| formula | symmetry | case | expt. | method | remark | result |
|---|---|---|---|---|---|---|
| ordered Mg0.5Zn0.5O | P3m1, #156 | - | Mg0.5Zn0.5O (alloy, P63mc): band gap = 4.5 eV (film) | SCAN | - | calculated minimum direct band gap 2.241 eV |
| c-boron nitride | - | - | bulk modulus = 400 GPa (zinc blende, Brillouin scattering) | PBEsol+D3(BJ) | - | incompressibility 392 GPa |
| Al4P2NSb | Pmm2, #25 | - | - | PBE | - | mean density of states in a window of roughly ±0.2 eV centred on EF 0.108 states/eV per atom |
| TiZr2Pb3O9 | Pm, #6 | -2% biaxial strain in the (001) plane | - | HSEsol | - | calculated energy gap 3.7 eV |
| ordered MgSn0.5Si0.5N2 | I-4, #82 | +0.8% uniaxial strain along [001] | - | HSE06@PBE | - | calculated minimum direct band gap 3.486 eV |
| MoO3 (molybdic anhydride) | - | nanosheet, +1% uniaxial strain in its plane, at right angles to a shortest lattice vector, other dimensions held | - | HSE03 | - | VBM depth below vacuum 9.5 eV |
| PdSeS | P2_1/c, #14 | - | - | rVV10 | - | incompressibility 44 GPa |
| Al2V3Ti3C4 | P3m1, #156 | - | - | SevenNet-l3i5 (machine-learned potential) | without LO-TO splitting | highest-frequency Γ mode without LO–TO splitting 655 cm^-1 |
| Sn5MgO6 | Cm, #8 | - | - | vdW-DF | - | orientationally averaged effective hole mass (harmonic average) 0.913 m0 |
| ordered Sc0.25Ga0.25Al0.5N | P-42m, #111 | - | - | PBEsol | - | calculated minimum direct band gap 3.351 eV |
| CuIn5O8 | F-43m | +1.5% uniaxial strain along [001] | - | r²SCAN | - | mean atomic volume 13 Å³/atom |
| NbSi2C3 | P3m1, #156 | -1.2% biaxial strain in the (11-20) plane | - | LDA | - | mean density of states in a window of roughly ±0.4 eV centred on EF 0.299 states/eV per atom; energy relative to the unstrained structure 4.816 meV atom⁻¹; average in-plane normal stress (+ tensile, − compressive) -5.667 GPa |